Calculated properties

Calculations on Al2TaNbO8 (P2) with DFT (r2SCAN) yield a unit cell dimension a of 4.532 Å, a cell length b of 5.453 Å, a lattice constant c of 4.877 Å, a ρ of 6.282 g/cm³, a mean NN distance of 1.893 Å and a β angle of the conventional unit cell of 91.63 °. Calculations on ZrTiN2 (P-6m2) with DFT (PBE) yield a ρ of 6.213 g/cm³, a mean NN distance of 2.219 Å, a unit cell dimension a of 3.028 Å, a lattice constant c of 5.624 Å and an average of the 6 shortest interatomic distances from the Ti site of 2.194 Å. Calculations on chalcopyrite zinc tin phosphide (I-42d) (+2.4% biaxial strain parallel to (100)) with DFT (PBEsol) yield a cell volume per atom of 22.8 Å³/atom. Calculations on antifluorite lithium telluride with PW91 yield a directional harmonic mean hole mass ⟨1/m_h*⟩⁻¹ of 0.471 m0. With PET-OMAD-S+D3(BJ) (machine-learned potential), we obtain for MgZnO2 (P4/mmm) (-2.4% strain along [110], no Poisson relaxation) a ΔE vs. the undeformed cell of 5.660 meV/atom and a σ_uniaxial (tensile > 0) of -8.363 GPa. With DFT (PBEsol), we obtain for RuAg2 (Fm-3m) (remark: without LO-TO splitting) an ω_max(Γ) of 192 1/cm. With DFT (LDA), we obtain for a sheet of ZrS2 (-0.75% biaxial strain in its plane) a ΔE vs. the undeformed cell of 1.651 meV/atom and a mean in-plane 2D stress (positive = tensile) of -0.752 N/m. Calculations on Sc2Mn12P7 (P-6) with DFT (PBE) yield a formation enthalpy of -0.72 eV per atom. Calculations on V3Mn3Pb2 (Pm) with DFT (r2SCAN) (remark: doubtful: it includes the strain energy of another functional's geometry) yield a formation enthalpy of 0.19 eV per atom. Calculations on InGa3Se4 (P3m1) with rev-vdW-DF2 yield a CBM effective mass of 0.08 m0. With MACE-MPA-0 (machine-learned potential), we obtain for orthorhombic TiNiSi (Pnma) a cell volume per atom of 13.3 Å³/atom. When TiNiSi (Pnma) is measured, the volume is 13.19 Å³/atom (diffraction). Calculations on CaAl2HfO6 (R32) with hybrid DFT (HSE06) yield a computed electronic band gap of 5.45 eV. With MACE-MPA-0 (machine-learned potential), we obtain for NbPS (Immm) (+1% uniaxial strain along [100]) a cell volume per atom of 16.4 Å³/atom. In experiments on unstrained NbPS (Immm), the volume is 16.08 Å³/atom (diffraction). With PW91, we obtain for Ta2VC2Si (I4mm) (remark: doubtful: it includes the strain energy of another functional's geometry) a formation enthalpy of -0.33 eV per atom. Calculations on Ga3B2N5 (I-4m2) ([001], [110] shear strain component = +1.5%) with LAK yield a directional harmonic mean hole mass ⟨1/m_h*⟩⁻¹ of 0.531 m0, a ΔE vs. the undeformed cell of 1.066 meV/atom and a τ of 2.788 GPa. With mBJ, we obtain for KNaSbNbO6 (F-43m) (remark: doubtful) a directional harmonic mean hole mass ⟨1/m_h*⟩⁻¹ of 1.851 m0. With PBE+D3(BJ), we obtain for Sb4S4BrI3 (Pm) ([001] axis strained uniaxially by +1%) a directional harmonic mean hole mass ⟨1/m_h*⟩⁻¹ of 1.093 m0, a ΔE vs. the undeformed cell of 0.189 meV/atom and a σ_uniaxial (tensile > 0) of 0.234 GPa. With SCAN, we obtain for TiV2NbO8 (C2/m) (remark: doubtful: it includes the strain energy of another functional's geometry) a formation enthalpy of -2.95 eV per atom. With PBE0@PBE, we obtain for Ge3SiO8 (P2) (-0.5% biaxial strain in the (001) plane) a computed min. direct gap of 5.346 eV. With PET-OMat-S (machine-learned potential), we obtain for Ba2FeTaO6 (Fm-3m) a cell volume per atom of 13.8 Å³/atom. Calculations on Ga5N2P2As (R3m) with DFT (PBE) yield a unit cell dimension a of 3.669 Å, a lattice constant c of 45.42 Å, a ρ of 4.829 g/cm³, a mean NN distance of 2.152 Å, a shortest Ga–neighbor distance in the first coordination shell of 1.951 Å and a d_max from Ga to its first coordination shell of 2.466 Å. With DFT (PBEsol), we obtain for ScTaH2 (Pmmm) (+1.5% biaxial strain in the (001) plane) a unit cell dimension a of 3.066 Å, a cell length b of 3.069 Å, a lattice constant c of 4.824 Å, a ρ of 8.339 g/cm³, a mean NN distance of 1.930 Å and a shortest Ta–neighbor distance in the first coordination shell of 1.907 Å. Calculations on VSe (Cmcm) with RPBE yield a largest atomic spin magnetic moment of 2.655 μB. Calculations on rock salt yttrium monotelluride (Fm-3m) with DFT (PBE) yield a ρ of 6.127 g/cm³, a mean NN distance of 3.084 Å, a unit cell dimension a of 6.168 Å and an average of the 6 shortest interatomic distances from the Y site of 3.084 Å. When YTe (Fm-3m) is measured, a = 6.095 Å (NaCl type). Calculations on B3Al2Sb5 (I-4m2) (-1% biaxial strain parallel to (001)) with CHGNet 0.3.0 (machine-learned potential) (remark: doubtful: it relaxed to a cell whose proportions differ from the given one's by over 8%) yield a cell volume per atom of 22.0 Å³/atom. With DFT (LDA), we obtain for In2Ga2Sb3P (R3m) ([11-20] axis strained uniaxially by +1.5%) a computed electronic band gap of 0.00 eV. Calculations on NaMgSb (P4/nmm) with DFT (LDA) yield a cell volume per atom of 26.0 Å³/atom. Experiment gives NaMgSb (P4/nmm) a volume of 27.57 Å³/atom (diffraction). With SevenNet-0 (machine-learned potential), we obtain for Hf2Ti3NbN6 (Cm) a frequency of the lowest Γ-point optical mode (negative values denote imaginary frequencies) of 84.19 1/cm. Calculations on W5Ni (Cmmm) (under an applied pressure of 7.5 GPa) with DFT (PBEsol) yield an average DOS within approximately ±0.2 eV of the Fermi level of 0.782 states/eV per atom. Calculations on Pb2Mg3As2O2 (I4/mmm) with DFT (PBEsol) yield a Hill shear modulus of 42.75 GPa, an aggregate Young's modulus Y (VRH) of 106.3 GPa, a second-order elastic constant C11 of 137.7 GPa, a second-order elastic constant C12 of 65.41 GPa, a second-order elastic constant C13 of 39.28 GPa and a second-order elastic constant C33 of 86.54 GPa. Calculations on Ta2WCN2 (Pm) (+3.6% uniaxial strain along [001], other dimensions held) with DFT (r2SCAN) yield an average DOS within approximately ±0.2 eV of the Fermi level of 0.140 states/eV per atom and a σ_uniaxial (tensile > 0) of 18.31 GPa. With HSE06@PBE, we obtain for LaY2LuO6 (Cm) a computed min. direct gap of 5.607 eV.